Simulation summary

Formula	Symmetry	System	Theory	Remark	Cell volume per atom [Å3/atom]	lab value
CdZnTe2	R3m	-	PET-MAD-S 1.6 (machine-learned potential)	-	31.7	-
Sr2Ca2Bi2S	I4/mmm, no. 139	-	DFT-PBEsol	-	32.9	-
ordered Na0.25Li1.75O	Imm2, no. 44	-	HISS	-	10.0	-
VRh3	Pm-3m, no. 221	+2.4% [001] uniaxial strain	DFT (r2SCAN)	-	13.6	unstrained VRh3 (Pm-3m): volume = 13.66 Å³/atom (diffraction)
NbAl	Pnma, no. 62	-	PET-OMAD-S (machine-learned potential)	-	16.5	-
LuTi2Ga4	I4/mmm	-	PET-OMAD-S (machine-learned potential)	-	16.8	-
Sn2Cu	I4/mcm, no. 140	-	optB86b-vdW	-	21.0	-
Ag2GaAlSe4	I-42m	-	rMS-RPBEl	-	25.3	-
CaAuC2	Amm2, no. 38	-	DFT (r2SCAN)	-	15.0	-
Rh3Si	P4/mmm	-	hybrid DFT (HSE06)	doubtful	13.3	-
AgCuSn2	P4/mmm, no. 123	-	BLYP	-	22.7	-
RbCsMgBrCl3	I4mm, no. 107	+3% (001) biaxial strain	DFT-PBEsol	-	31.8	-